DFT results

Crystal	Symmetry	Case	Theory	Remark	Result	experiment
SrPdPt2O6	Cmmm	+4.5% biaxial strain in the (100) plane	DFT-r2SCAN	without LO-TO splitting	highest Γ-point phonon frequency 665 cm^-1	-
Pb<sub>2</sub>Ge<sub>3</sub>	No. 166	-	DFT-PBEsol	-	mean atomic volume 28.5 Å3/atom	-
Ti3W2V	P4/mmm	-	DFT-r2SCAN	not the ground state; doubtful	ρ<sub>calc</sub> 9.955 g/cm3; ⟨d<sub>NN</sub>⟩ 2.719 angstrom; cell parameter a 3.164 angstrom; lattice constant c 9.371 angstrom; average distance from the Ti site to the atoms in its nearest-neighbour shell 2.868 angstrom	-
InGdPtGe<sub>2</sub>	No. 119	-	DFT-HSE06	-	DOS within ~0.2 eV of E<sub>F</sub> 0.436 states/eV per atom; spin polarisation near the Fermi level -4.82 %; largest on-site spin moment 7.161 μB	-
CrCu<sub>3</sub>TeSe<sub>3</sub>	No. 160	-	MACE-MPA-0 (machine-learned potential)	-	mean atomic volume 24.1 Å3/atom	-
LaYTa<sub>2</sub>O<sub>8</sub>	No. 5	-	DFT-HSE06	without LO-TO splitting	highest Γ-point phonon frequency 823 cm^-1	-
Zr<sub>5</sub>Ir	No. 65	-	DFT-HSE06	-	mean atomic volume 20.6 Å3/atom	-
Cu<sub>2</sub>Ag<sub>2</sub>Zn	No. 139	with the lattice vectors of Pd<sub>2</sub>Ag<sub>2</sub>Zn	DFT-r2SCAN	-	minimum optical phonon frequency ω<sub>min</sub> at the Γ point (imaginary modes negative) 67.89 cm^-1	-
silver gallium selenide	No. 115	uniaxial [110] strain of +2.4%	DFT-PBEsol	-	strain energy 1.199 meV atom⁻¹; uniaxial stress (+ tensile, − compressive) 0.718 GPa	-
ZrRh<sub>2</sub>Cu	No. 225	-	DFT-PBEsol	-	bulk modulus K 198 GPa	-
SrPtPb<sub>3</sub>	No. 107	at p = 5 GPa	r2SCAN+rVV10	-	DOS within ~0.2 eV of E<sub>F</sub> 0.301 states/eV per atom	-
CsRbSbF<sub>5</sub>	No. 38	(100) plane strained biaxially by -0.8%	DFT-r2SCAN	-	distance from rubidium to the furthest atom in its first coordination sphere 3.511 angstrom; strain component in the direction normal to (100) 0.696 %	-
CuNCO	No. 63	-	HSE06+D3(BJ)	-	E<sub>f</sub> 0.42 eV/atom	-
CuAgTe4O10	P-1, triclinic	-	r2SCAN+D3(BJ)	-	net magnetic moment μ 0.00 μ_B/atom	-
L12 FePd<sub>3</sub>	-	-	WC	-	DOS within ~0.2 eV of E<sub>F</sub> 0.899 states/eV per atom; Fermi-surface average of v<sub>F</sub> 2.978 10⁵ m/s; spin polarisation near the Fermi level -47.98 %; largest on-site spin moment 3.313 μB	ordered moment = 2.7 μB (Cu3Au type, for Fe)
Co<sub>6</sub>Zn<sub>3</sub>Sn<sub>2</sub>Pb	No. 71	-	TM	-	net magnetic moment μ 0.23 μ_B/atom	-
In6PSb5	C222	at 0.5 GPa	r2SCANh	-	mean atomic volume 32.8 Å3/atom	-
Cd<sub>2</sub>Sn<sub>3</sub>O<sub>8</sub>	No. 12	-	r2SCAN+D3(BJ)	-	direction-averaged optical dielectric constant 3.962; polarization-averaged long-wavelength refractive index 1.991	-
fluorite-type strontium fluoride	-	-	PET-MAD-S 1.6 (machine-learned potential)	-	Tr(κ<sub>L</sub>)/3 at 300 K 9.093 W/(m·K); isotropic average of the lattice thermal conductivity tensor at 300 K in the absence of isotopic disorder 9.106 W/(m·K)	thermal conductivity = 9.3 W/(m K) (300 K)
Pb3Ge5	Amm2	-	PET-OMat-S (machine-learned potential)	doubtful: it relaxed to a cell whose proportions differ from the given one's by over 8%; without LO-TO splitting	highest Γ-point phonon frequency 238 cm^-1	-
Cd4SnTe5	Immm	on the lattice of Pb4SnTe5	DFT-PBEsol	-	DOS within ~0.2 eV of E<sub>F</sub> 0.238 states/eV per atom	-
NbIr	No. 123	uniaxial [100] strain of -0.5%	PBEsol+DMFT	-	largest screened d-shell local moment in the paramagnetic phase 0.095 μB; max. d-shell μ<sub>inst</sub> 1.714 μB; ratio of the quasiparticle effective mass to the band mass 1.074	-
CdBeSSe	No. 156	-	DFT-r2SCAN	-	E<sub>f</sub> -0.79 eV/atom	-
TiCu5Sb	P4/mmm	-	PET-OMat-S (machine-learned potential)	-	bulk modulus K 103 GPa	-
Bi<sub>3</sub>InS<sub>6</sub>	No. 160	(0001) plane strained biaxially by +3%	rVV10	-	minimum optical phonon frequency ω<sub>min</sub> at the Γ point (imaginary modes negative) 19.58 cm^-1	-
MgTeO4	I-4	-	HISS	-	electron band mass 0.67 m0	-
Nb2Ti2C3	R3m	-	PET-OMAD-S (machine-learned potential)	without LO-TO splitting	highest Γ-point phonon frequency 706 cm^-1	-
MgCdHgS<sub>3</sub>	No. 8	-	DFT-PBEsol	-	polycrystalline transverse sound velocity 1.851 km s⁻¹; Debye temperature from elastic wave velocities 214.8 K	-
KNaCaSn	No. 216	-	DFT-PBEsol	-	E<sub>f</sub> -0.29 eV/atom	-
Ag<sub>2</sub>ZnPbTe<sub>4</sub>	No. 82	-	DFT-HSE06	-	E<sub>f</sub> -0.27 eV/atom	-
Sr2ZnN2	C2/m	-	DFT-r2SCAN	-	minimum optical phonon frequency ω<sub>min</sub> at the Γ point (imaginary modes negative) 92.81 cm^-1; Tr(κ<sub>L</sub>)/3 at 300 K 2.842 W/(m·K); isotropic average of the lattice thermal conductivity tensor at 300 K in the absence of isotopic disorder 2.857 W/(m·K)	-
AgAlSiS<sub>4</sub>	No. 82	(001) in-plane biaxial strain of +1%, no out-of-plane cell relaxation	DFT-PBEsol	-	static ε<sub>r</sub> 8.1	-